First-principles data

Q: What does PBEsol give for the (010) surface of Ag2InSe2S in Cc (12.5 Å film)?
A: The surface energy is 0.40 J/m2.

Q: What does r2SCAN give for Mn₃GeC in No. 140 (remark: doubtful)?
A: The volume is 11.8 Å³/atom.
As measured, it has a volume of 11.68 Å³/atom (diffraction).

Q: What does PBEsol give for a Pb dopant on an Al site (3-fold site) in Al₃Ir in No. 194 (1.85% Pb-doped)?
A: The density of states within about 0.4 eV of the Fermi level is 0.217 states/eV per atom.

Task: estimate the BEEF-vdW result for the (100) surface of Ti4Co in I4/m (3.5 Å film).
Answer: work function 3.75 eV

Task: estimate the PBEsol result for the (010) surface of Sn₂AgAu in No. 11 (t_film = 4.3 Å).
Answer: surface energy 0.67 J/m2

Q: What does HISS+SOC give for SiSe2 in Ibam?
A: The calculated widest gap near the Fermi level is 3.301 eV and the calculated gap between filled and empty levels is 3.301 eV.
Experiment gives SiSe2 (phase not stated) a band gap of 2.4 eV.

Task: estimate the HSE06 result for the (100) surface of SnNiRhLaSb in No. 129 (t_film = 6.6 Å).
Answer: calculated band gap 0.00 eV

Q: What does LDA give for the (112̄0) surface of Ni₇Co₂ in No. 162 (t_film = 8.5 Å)?
A: The calculated band gap is 0.00 eV.

Task: estimate the HSE06 result for a Se dopant on a Br site (next to 2 Ca) in CaRb₂Br₄ in No. 12 (substitution level 1/20).
Answer: lattice constant a 14.38 Å, lattice constant b 4.411 Å, lattice constant c 9.212 Å, mean distance from the doped site to its 2 nearest neighbours 2.958 Å and change in volume per atom 0.508 %

Q: What does SevenNet-l3i5 (machine-learned potential) give for Ag₂CoSc₃ in No. 65?
A: The shear modulus (Hill average) is 21.20 GPa, the Young's modulus (Hill average) is 58.76 GPa, the Poisson's ratio (Hill average) is 0.386, the longitudinal speed of sound in a polycrystal is 4.344 km/s, the transverse speed of sound in a polycrystal is 1.872 km/s and the elastic Debye temperature is 237.1 K.

Task: estimate the AM05 result for a neutral Si interstitial in Ga₅Ba₅Si in No. 187 (33-atom cell, μi = μi(pure element)) (remark: doubtful: it includes the strain energy of another functional's geometry).
Answer: formation energy 0.22 eV

Q: What does r2SCAN give for SnInCuSe₄ in No. 82?
A: The formation energy is -0.50 eV/atom.

Task: estimate the HISS result for a neutral Cl interstitial in Rb2PdF2Cl2 in Cmmm (28-atom cell) (remark: doubtful).
Answer: calculated widest gap near the Fermi level 1.842 eV

Q: What does HSE06 give for the (100) surface of Al₂CuNiLa in No. 129 (t_film = 8.4 Å)?
A: The work function is 3.64 eV.

Q: What does PBEsol give for a Sn dopant on a vanadium site in VTaGe in No. 189 (substitution level 1/9)?
A: The density of states within about 0.4 eV of the Fermi level is 0.744 states/eV per atom, the net spin moment of the cell is 0.000 μB and the largest spin moment on one atom is 0.000 μB.

Task: estimate the AM05 result for SnSi₂Ge₃ in No. 25.
Answer: calculated gap between filled and empty levels 0.000 eV